Calculated properties

Boltzmann equation in r²SCAN predicts that Li2PbZrF8 (I-4, #82) has an average lattice thermal conductivity at 300 K (r2SCAN) of 1.34 W/(m K).
PBEsol predicts that KZn4SnAs2 (P4/mmm, #123) has a V/N of 22 A^3/atom.
LDA predicts that Ni3CdInS2 (R-3m, #166) (compare: mixture) has a LDA equilibrium volume of 15.08 A^3/atom and a LDA-calculated formation enthalpy ΔHf at 0 K of -0.466 eV atom⁻¹.
r²SCAN+rVV10 gives La5ThIn2 (P4/mmm, #123) a heat of formation of -0.4 eV atom⁻¹.
r2SCAN predicts that LiBa2CuAs2 (Pmma, #51) has a magnetic moment per atom of 0.0 Bohr magnetons per atom.
HSE06 predicts that Li2HgSiTe4 (I-42m, #121) has a computed minimum direct band gap of 1.62 eV.
r2SCAN predicts that CaSc2S4 (C2/m) has a V/N of 23 A^3/atom. Measurements on CaSc2S4 (Pnma) find a volume of 20.63 Å³/atom (diffraction).
r2SCAN predicts that γ-manganese sulfide (P6_3mc, #186) has a conduction-band effective mass of 2.00 m0.
r²SCAN+rVV10 predicts that Nb2CN (P-6m2) has a D_calc of 7.90 g/cm3, an atomization energy per atom of 7.34 eV atom⁻¹ and a N(EF) of 0.493 per eV per atom.
r²SCAN, of the electrons alone, at long wavelengths predicts that NaBaOsH7 (C222_1, #20) has a refractive index n of 1.832 and a refractive index anisotropy (Δn) of 0.020.
r²SCAN+rVV10 gives Sc2NBr2 (P-3m1, #164) an optical transmission window width above the lowest-energy plasmon of 0.00 eV, a hyperbolic bandwidth of 0.74 eV, a chroma C* of 14, a CIELAB lightness of 47, an a* (CIE 1976 L*a*b*) of -2 and a b* value of -13.
time-dependent LDA predicts that Li2P2S6 (C2/m, #12) has an energy loss at the strongest EEL peak by time-dependent density functional theory of 19.1 eV.